DFT results

When Co3Nb [P63mc, hexagonal] is calculated with HSE06+D3, the energy of formation is 0.01 eV per atom. Measurements on Co3Nb (phase not stated) find a formation enthalpy of -14.1 kcal/mol (298 K). When paramelaconite (Cu4O3) is calculated with r2SCAN, the energy of formation is -0.65 eV per atom. When BaOSZn [Cmcm, orthorhombic] is calculated with optB88-vdW, the energy of formation is -2.01 eV per atom. When CsCl-type AuY is calculated with BLYP, the energy of formation is -0.99 eV per atom. We ran rVV10 on CaI2 [P-3m1, trigonal] and found that its energy of formation is -1.64 eV per atom. Experimentally, it has a formation enthalpy of -533.5 kJ/mol (single crystal, 298 K). When buetschliite (C2CaK2O6) is calculated with rev-vdW-DF2, the energy of formation is -2.15 eV per atom. We ran revTPSS on FeB-type LaSi and found that its energy of formation is -0.82 eV per atom. Measurements on it find a formation enthalpy of -130 kJ/mol (298 K). When Al2Fe3Si4 [Cmcm, orthorhombic] is calculated with MS2, the energy of formation is -0.25 eV per atom. When Ge2Hf3 [P4/mbm, tetragonal] is calculated with rVV10, the energy of formation is -0.60 eV per atom. When Sc5Ga3 [P63/mcm] is calculated with r2SCAN+D3, the energy of formation is -0.60 eV per atom. As measured, Sc5Ga3 (P63/mcm) has a formation enthalpy of -475 kJ/mol, or -0.616 eV per atom (give or take 0.021, by high-temperature direct synthesis calorimetry). When Ni2P [P-62m, hexagonal] is calculated with r2SCAN+D3, the energy of formation is -0.53 eV per atom. In the lab, it shows a formation enthalpy of -44 kcal/mol (298 K). When Ba4Cl2Ge3S9 [P63, hexagonal] is calculated with RPBE, the energy of formation is -1.36 eV per atom. We ran r2SCAN+D4 on orthorhombic EuF3 and found that its energy of formation is -4.03 eV per atom. When it is measured, the formation enthalpy is -1638 kJ/mol. We ran r2SCANh on half-Heusler NiSnZr [F-43m, cubic] and found that its energy of formation is -0.80 eV per atom. We ran PBE+D3 on K4Si23 [Pm-3n, cubic] and found that its energy of formation is -0.06 eV per atom. We ran r2SCAN+rVV10, corrected for spin-orbit coupling on Cu3Au-type Au3Pd and found that its energy of formation is -0.09 eV per atom. Measurements on Au3Pd (alloy, Fm-3m) find a formation enthalpy of -32 kJ/mol (298 K, direct reaction calorimetry). We ran r2SCAN+D4 on defect chalcopyrite HgIn2Te4 [I-4, tetragonal] and found that its energy of formation is -0.40 eV per atom. When CsCl-type ITl is calculated with AM05, the energy of formation is -0.56 eV per atom. Experiment gives ITl (Cmcm) a formation enthalpy of -124 kJ/mol. When Cr2O4Zn [Fd-3m, cubic] is calculated with r2SCAN, the energy of formation is -2.29 eV per atom. Experimentally, it has a formation enthalpy of -1554 kJ/mol (298 K). When Mn2O4Si [Pnma, orthorhombic] is calculated with RPBE, the energy of formation is -1.88 eV per atom. As measured, Mn2O4Si (Pnma) has a formation enthalpy of -1728 kJ/mol (tephroite, 298 K). We ran rev-vdW-DF2 on RbCaF3 [Pm-3m] and found that its energy of formation is -3.60 eV per atom. When russellite Bi2O6W is calculated with PBE+D3, the energy of formation is -1.75 eV per atom. When it is measured, the formation enthalpy is -1441 kJ/mol (oxide-melt solution calorimetry). We ran PBEsol on Br2Mn [P-3m1, trigonal] and found that its energy of formation is -0.68 eV per atom. In experiments on Br2Mn (P-3m1), the formation enthalpy is -92 kcal/mol (298 K, from Mn(s) and liquid Br2, evaluated from literature data). When GeK4P4S12 [C2/c, monoclinic] is calculated with revPBE (remark: it relaxed far from the starting structure), the energy of formation is -0.66 eV per atom. When rock-salt CNb [Fm-3m, cubic] is calculated with vdW-DF2, the energy of formation is -0.42 eV per atom. In the lab, it shows a formation enthalpy of -140.6 kJ/mol (fcc, 298 K). We ran BEEF-vdW on CsO6ScSe2 [Pnma, orthorhombic] and found that its energy of formation is -1.76 eV per atom. We ran PBE+U on gamma-Ni2O4Si and found that its energy of formation is -2.00 eV per atom. Experiment gives it a formation enthalpy of -328 kcal/mol, or -2.03 eV/atom (spinel, 298 K). When rhombohedral GeTe is calculated with vdW-DF3-opt2, the energy of formation is -0.11 eV per atom. In the lab, GeTe (R3m) shows a formation enthalpy of -7.8 kcal/mol (298 K). We ran r2SCAN on F4OW [P-1, triclinic] and found that its energy of formation is -2.78 eV per atom. Experiment gives F4OW (monoclinic, C2/m) a formation enthalpy of -1394.5 kJ/mol (298 K). We ran MS2 on BaH2 [Pnma, orthorhombic] and found that its energy of formation is -0.65 eV per atom. Experimentally, it has a formation enthalpy of -171.1 kJ/mol (298 K). We ran LAK on K2O3Si [P21/c, monoclinic] and found that its energy of formation is -2.55 eV per atom. Measurements on K2O3Si (phase not stated) find a formation enthalpy of -365.9 kcal/mol (298 K). When Ag2GeIn2Se6 [Cc, monoclinic] is calculated with rev-vdW-DF2, the energy of formation is -0.32 eV per atom.